compound; symmetry; system; theory; volume [Å3/atom]; observed
SrLaNi10; P6/mmm; -; DFT-r2SCAN; 14.0; -
TlAcSe2; Fm-3m; -; r²SCAN+rVV10; 27.5; -
Tl3VO6; Cm; -; r²SCAN+rVV10; 17.5; -
K2RhTe2; Immm; -; DFT-r2SCAN; 32.6; -
Nb5Rh2Pt; Pmm2; -; DFT-PBE; 16.8; -
V7S8; P-3m1; no spin; DFT-PBE; 14.1; -
BaPtO3; P63mc; -; DFT-r2SCAN; 15.7; -
LiTbMgHg4; Amm2; -; DFT-r2SCAN; 21.5; -
TlBr2; I-42m; -; vdW-DF-cx; 37.4; TlBr2 (Pnna): volume = 36.14 Å³/atom (diffraction)
BaZnH4; F-43m; -; DFT-r2SCAN; 14.7; -
K3Au3Bi2; R-3m; -; DFT-PBE; 32.6; -
MnTlAs; P4/nmm; -; DFT-r2SCAN; 24.5; -
TiO2; I4132; -; DFT-PBE; 37.6; TiO2 (P42/mnm): volume = 10.39 Å³/atom (diffraction)
antiperovskite Na3OCl; -; -; DFT-HSE06; 18.0; volume = 18.18 Å³/atom (diffraction)
RbBe2F5; P321; -; DFT-HSE06; 15.2; RbBe2F5 (P1): volume = 14.31 Å³/atom (diffraction)
tetragonal bismuth cobaltite; -; -; r²SCAN+rVV10; 12.8; -
Fe2Sc2F13; P-4; -; DFT-r2SCAN; 14.2; -
Sc2RuZn5; Pn-3m; -; DFT-r2SCAN; 15.4; -
Rb3TaSe5; P63/m; -; r²SCAN+rVV10; 30.2; -
CsUF4; Pnma; -; DFT-r2SCAN; 18.0; -
ZrTiN2; R-3m; -; DFT-r2SCAN; 10.8; -
MnFeCo2; Fm-3m; -; DFT-PBE; 11.7; -
Cs2NaAgCl6; I4/mmm; -; r²SCAN+rVV10; 28.5; -
rubidium hexafluorotantalate (RbTaF6); P63/mmc; -; DFT-PBE; 27.2; -